{"formula": "C40 chromium disilicide", "xc": "PET-OMat-S (machine-learned potential)", "mean atomic volume [Å³/atom]": 11.9, "experimental value": "volume 12.02 Å³/atom (diffraction)"}
{"formula": "GeSiO4", "sg": "Cmmm", "xc": "GGA-PBEsol", "mean atomic volume [Å³/atom]": 8.6}
{"formula": "D022 NbPd3", "sg": "I4/mmm", "xc": "SevenNet-0 (machine-learned potential)", "mean atomic volume [Å³/atom]": 15.8, "experimental value": "volume 14.90 Å³/atom (diffraction)"}
{"formula": "PtNi6", "sg": "C2/m", "xc": "GGA-PBEsol", "mean atomic volume [Å³/atom]": 11.2}
{"formula": "Ni3Sn-type lanthanum trialuminide", "sg": "P6_3/mmc", "xc": "GGA-PBEsol", "mean atomic volume [Å³/atom]": 21.7}
{"formula": "AuCuSb2", "sg": "P-3m1", "xc": "GGA-PBEsol", "mean atomic volume [Å³/atom]": 20.9}
{"formula": "NiAgCu4", "sg": "Cm", "xc": "EAM (force field)", "remark": "doubtful: it relaxed to a cell whose proportions differ from the given one's by over 8%", "mean atomic volume [Å³/atom]": 12.9}
{"formula": "Ge5Sn", "sg": "I-4m2", "xc": "MACE-MPA-0 (machine-learned potential)", "mean atomic volume [Å³/atom]": 25.2}
{"formula": "WCu", "sg": "P4/nmm", "xc": "vdW-DF-cx", "mean atomic volume [Å³/atom]": 14.0}
{"formula": "CaCd2C3N6", "sg": "C2/m", "xc": "CHGNet 0.3.0 (machine-learned potential)", "mean atomic volume [Å³/atom]": 14.1}
{"formula": "Sn2GeSe6", "sg": "R-3", "xc": "PET-OMAD-S+D3(BJ) (machine-learned potential)", "mean atomic volume [Å³/atom]": 22.3}
{"formula": "dhcp aluminum", "sg": "P6_3/mmc", "xc": "PBEsol+D3(BJ)", "mean atomic volume [Å³/atom]": 15.7, "experimental value": "Al (Fm-3m): volume 16.60 Å³/atom (diffraction)"}
{"formula": "MgZnO2", "sg": "Pmc2_1", "xc": "MACE-MPA-0 (machine-learned potential)", "mean atomic volume [Å³/atom]": 12.2}
{"formula": "PbSiC2", "sg": "P3m1", "xc": "GGA-PBE", "mean atomic volume [Å³/atom]": 14.4}
{"formula": "CrB-type calcium monosilicide", "sg": "Cmcm", "xc": "GGA-PBE", "mean atomic volume [Å³/atom]": 23.7, "experimental value": "volume 24.22 Å³/atom (diffraction)"}
{"formula": "Pb2Si3C5", "sg": "C2", "xc": "GGA-PBE", "mean atomic volume [Å³/atom]": 13.2}
{"formula": "Si5Ge3", "sg": "P-43m", "xc": "RPBE", "mean atomic volume [Å³/atom]": 21.9}
{"formula": "BaSrHfTiO6", "sg": "Pmmm", "xc": "SevenNet-0 (machine-learned potential)", "mean atomic volume [Å³/atom]": 13.6}
{"formula": "HfSn3O8", "sg": "P-42m", "xc": "SevenNet-0 (machine-learned potential)", "mean atomic volume [Å³/atom]": 11.8}
{"formula": "Al3GaP4", "sg": "P-43m", "xc": "GFN1-xTB (tight binding)", "mean atomic volume [Å³/atom]": 21.7}
{"formula": "β-stannous fluoride", "sg": "P2_12_12_1", "xc": "GGA-PBEsol", "mean atomic volume [Å³/atom]": 17.5, "experimental value": "volume 18.11 Å³/atom (diffraction)"}
{"formula": "MgTi2O4", "sg": "Cmcm", "xc": "MACE-MPA-0 (machine-learned potential)", "mean atomic volume [Å³/atom]": 10.1}
{"formula": "InAl5", "sg": "P2/m", "xc": "MACE-MPA-0 (machine-learned potential)", "mean atomic volume [Å³/atom]": 18.1}
{"formula": "Ga2Al2PNSb2", "sg": "P2", "xc": "optB86b-vdW", "mean atomic volume [Å³/atom]": 21.5}